Simulation summary

At the PBEsol+D3 level, CNH6F in R3m shows a theoretical E_g (direct) of 6.823 eV. At the HSE06+D3(BJ) level, zirconium diselenide (ZrSe2) in R-3m (at 1 GPa) shows a theoretical E_g (direct) of 1.815 eV. Experiment gives ZrSe2 (P-3m1) at ambient pressure a smallest direct gap of 1.61 eV. According to DFT-PBEsol, CsGeH3 in R3m has a theoretical E_g (direct) of 1.593 eV. According to DFT-HSE06, MgHgSe2 in Pmn2_1 has a theoretical E_g (direct) of 1.364 eV. At the DFT-HSE06 level, Y3Sc2Ga2N7 in R-3m shows a theoretical E_g (direct) of 2.026 eV. At the DFT-HSE06 level, 2H-ScCuO2 (ε_[0001] = +1%, uniaxial) shows a theoretical E_g (direct) of 3.734 eV. When unstrained ScCuO2 (3-layer polytype, R-3m) is measured, the optical gap is 3.88 eV (powder, UV-vis absorption spectra). According to r²SCAN+D3(BJ)-ATM, LaAgOSe in P4/nmm (-1% uniaxial strain along [001]) has a theoretical E_g (direct) of 1.710 eV. At the PBE0 level, CuSi2P3 in Imm2 (at 9 GPa) shows a theoretical E_g (direct) of 0.842 eV.